Calculated properties

W3MoGe3Si5 in P4mm
functional: DFT-r2SCAN
electronic DOS in a window of about ±0.4 eV centered on the Fermi energy: 0.127 states/eV per atom

ScTaO4 (scandium tantalum oxide) in No. 36, external pressure of 15 GPa
functional: DFT-r2SCAN
remark: doubtful
m_h* (harmonic average over directions): 1.966 mₑ

fcc Sb
functional: LAK
electronic DOS in a window of about ±0.2 eV centered on the Fermi energy: 0.721 states/eV per atom
Fermi-surface average of v_F: 13.40 10⁵ m/s

ceria (CeO2) in No. 225, uniaxial strain ∥ [111]: +4.5%, transverse dimensions constant
functional: DFT-r2SCAN
E_strained − E_unstrained: 18.19 meV per atom
stress along the uniaxial loading direction (positive for tension): 9.627 GPa

SrPbRu2O6 (strontium lead ruthenium oxide) in No. 225
functional: PBEsol+U
electronic DOS in a window of about ±0.2 eV centered on the Fermi energy: 0.523 states/eV per atom
spin polarization around the Fermi energy: 14.56 %
maximum local spin moment: 1.176 μB

GaAl4P2Sb3 in R3m
functional: DFT (LDA)
V/N: 24.7 Å^3/atom

KAuO2 in Cmcm, -1% uniaxial strain along [001]
functional: PBE+D3
remark: doubtful
m_h* (harmonic average over directions): 2.509 mₑ

TaSnS2Se2 in No. 156, (0001) in-plane biaxial strain of -2.4%, no out-of-plane cell relaxation
functional: PBE+D3(BJ)
computed energy band gap: 0.00 eV

SnPbS2 (tin lead sulfide) in No. 123, under +4.5% shear between [110] and [001]
functional: DFT-PBE
lowest zone-center optical phonon frequency (negative if imaginary): -96.56 1/cm

In8Te2Se5S, sheet, +3% uniaxial strain in its plane, at right angles to a shortest lattice vector
functional: HSE06@PBE
computed energy band gap: 2.01 eV

MgZn3S4 (magnesium zinc sulfide) in No. 215, (111) plane strained biaxially by -1.5%
functional: HSE06@PBE
computed smallest valence-to-conduction band gap at the same k-point: 3.396 eV
expt.: Zn0.75Mg0.25S (alloy, P63mc): band gap = 3.95 eV (film, 300 K, optical transmission)

orthorhombic Ni3Sn2, (001) in-plane biaxial strain of +2%, no out-of-plane cell relaxation
functional: PET-MAD-S 1.6 (machine-learned potential)
E_strained − E_unstrained: 10.78 meV per atom
mean biaxial stress (tension positive): 5.518 GPa

Pb3ZrHf2O9 (lead zirconium hafnium oxide) in No. 25
functional: r2SCAN+rVV10
remark: doubtful
m_h* (harmonic average over directions): 0.589 mₑ

KMoS2 (potassium molybdenum sulfide) in No. 2, +2% [100] uniaxial strain
functional: DFT-PBEsol
CBM effective mass: 0.59 mₑ

RuCoPtSi6 (ruthenium cobalt platinum silicide) in No. 156, same cell size and shape as RuCoNiSi6
functional: DFT-PBE
average nearest-neighbor distance: 2.314 Å
average nearest-neighbor distance at the 8-coordinate Pt site: 2.444 Å

GaAlSb2 (gallium aluminum antimonide) in No. 156, (10-10) plane strained biaxially by -0.5%
functional: PET-OMAD-S (machine-learned potential)
lowest zone-center optical phonon frequency (negative if imaginary): 29.46 1/cm

GaB5N3Sb3 in No. 187
functional: optB88-vdW
electronic DOS in a window of about ±0.4 eV centered on the Fermi energy: 0.219 states/eV per atom

C in Fd-3m, -0.75% biaxial strain in the (111) plane
functional: DFT-PBEsol
E_strained − E_unstrained: 2.868 meV per atom
mean biaxial stress (tension positive): -9.903 GPa

TaNbCo4 intermetallic in No. 166, spin-paired calculation
functional: DFT-PBEsol
computed energy band gap: 0.00 eV

TiSiO4 in No. 216
functional: MACE-MPA-0+D3(BJ) (machine-learned potential)
V/N: 20.7 Å^3/atom

CuScSiO4 in No. 24, external pressure of 3 GPa
functional: DFT-HSE06
computed smallest valence-to-conduction band gap at the same k-point: 3.206 eV

1T-HfS2 in P-3m1
functional: DFT-HSE06
computed energy band gap: 1.62 eV
expt.: band gap = 1.96 eV (indirect)

CoCuAl2 in P4/mmm, at 2.5 GPa
functional: SCAN
electronic DOS in a window of about ±0.2 eV centered on the Fermi energy: 0.275 states/eV per atom
Fermi-surface average of v_F: 7.480 10⁵ m/s
spin polarization around the Fermi energy: 4.97 %
maximum local spin moment: 0.707 μB

LiAg2Al in P4/mmm, +1.5% biaxial strain in the (001) plane
functional: DFT-r2SCAN
remark: without LO-TO splitting
highest optical phonon frequency at Γ: 361 1/cm